Calculated properties

Compound; Space group; Case; Functional; Remark; Result; experiment
1T-HfSe2; P-3m1; sheet, 2 layers; PBE; -; VBM depth below vacuum 5.44 eV; -
Zr2Fe; I4/mcm; neutral Fe vacancy, 24-atom cell, Zr-rich; SevenNet-0 (machine-learned potential); -; formation energy 0.83 eV; -
rhombohedral Cs4PBr; #166; neutral phosphorus monovacancy, 24 atoms per supercell, pure elements as reference; LDA; doubtful: it includes the strain energy of another functional's geometry; formation energy 1.04 eV; -
monoclinic ordered AlP0.25As0.75; #8; neutral arsenic monovacancy (site 4 of 4), 32 atoms per supercell, pure elements as reference; PBE; -; formation energy 3.95 eV; -
ZrRuP; Pnma; (010) surface, 3.9 Å film; r2SCAN; -; DOS within ~0.2 eV of EF 0.745 states/eV per atom; -
hexagonal GeO2 (germania); #194; -; PBEsol; -; cell volume per atom 20.8 Å^3/atom; GeO2 (P42/mnm): volume = 9.22 Å³/atom (diffraction)
BiSb3O2S4; -; ultrathin sheet; r2SCAN; -; calculated Eg 2.13 eV; -
Li2TaNbO6; Amm2; (010) surface, 9.8 Å film; PBE; -; VBM depth below vacuum 7.37 eV; -